Computed values

Task: estimate the r²SCAN+D4 result for Si2CN4 in Aea2 (-1% biaxial strain in the (001) plane).
Answer: frequency of the lowest Γ-point optical mode (negative values denote imaginary frequencies) 80.53 cm-1, average ε∞ 3.352 and mean long-wavelength refractive index 1.831

Q: What does HSE03 give for Ir2MgAl in P4/mmm?
A: The ΘD (elastic) is 417.7 K.

Task: estimate the rVV10 result for AlGa3S4F4 in P3m1 (remark: without LO-TO splitting).
Answer: highest optical phonon frequency at Γ 775 cm-1

Q: What does hybrid DFT (HSE06) give for Co2NiZnN in P4/mmm?
A: The transverse sound velocity vt of the polycrystalline aggregate is 3.034 km s⁻¹ and the ΘD (elastic) is 456.4 K.

Q: What does MACE-MPA-0 (machine-learned potential) give for monoclinic Ca₂Ga₃Al in Cm?
A: The G_VRH is 33.46 GPa, the Young's modulus (Voigt–Reuss–Hill average) is 80.70 GPa, the VRH Poisson's ratio is 0.206, the longitudinal wave speed cL in a polycrystal is 4.754 km s⁻¹, the transverse sound velocity vt of the polycrystalline aggregate is 2.893 km s⁻¹ and the ΘD (elastic) is 340.1 K.

Q: What does DFT (LDA) give for tetragonal Ta₄CoGe in I422?
A: The volume per atom is 15.5 Å³ per atom.

Q: What does optB86b-vdW give for SbS2 in C2/m (-1% biaxial strain in the (001) plane)?
A: The volume per atom is 22.7 Å³ per atom.

Task: estimate the DFT (PBEsol) result for cubic Ca₂PdAu in Fm3̄m.
Answer: λep 0.320 and electron MFP at room temperature 11.38 nm

Task: estimate the PET-OMAD-S (machine-learned potential) result for tetragonal Pb₄GeS₃Se₂ in I4mm (constrained to the Pb₄SnS₃Se₂ lattice).
Answer: frequency of the lowest Γ-point optical mode (negative values denote imaginary frequencies) -102.7 cm-1

Task: estimate the DFT (r2SCAN) result for orthorhombic TiWPtAl₅ in Pmm2.
Answer: electron-phonon resistivity at 300 K 53.4 μΩ cm

Task: estimate the r²SCAN+SOC result for cubic VW in Fd3̄m (-0.75% equibiaxial strain in (111)).
Answer: volume per atom 14.5 Å³ per atom

Task: estimate the DFT (PBEsol) result for In6P4SbAs in Cm (+3% biaxial strain in the (010) plane).
Answer: volume per atom 28.4 Å³ per atom

Q: What does rev-vdW-DF2 give for 1T-PdSe₂ in P3̄m1 (external pressure of 15 GPa) (remark: without LO-TO splitting)?
A: The highest optical phonon frequency at Γ is 252 cm-1.
In experiments on PdSe2 (orthorhombic puckered pentagonal layered, Pbca) at ambient pressure, the highest zone-centre phonon is 271.5 cm⁻¹ (300 K, Raman).

Q: What does HSE06+D3(BJ) give for monoclinic Pt₃TeS₂Se₃ in Cm (-2% [010] uniaxial strain)?
A: The calculated Eg is 0.00 eV.

Task: estimate the hybrid DFT (HSE06) result for trigonal LaYO₃ in P3̄m1 (-1% [0001] uniaxial strain).
Answer: calculated min. direct gap 5.453 eV

Task: estimate the r²SCAN+D3(BJ) result for gamma′-GaSe in R3̄m.
Answer: formation energy -0.68 eV/atom
Experimentally, GaSe (phase not stated) has a formation enthalpy of -35 kcal/mol (298 K, combustion calorimetry).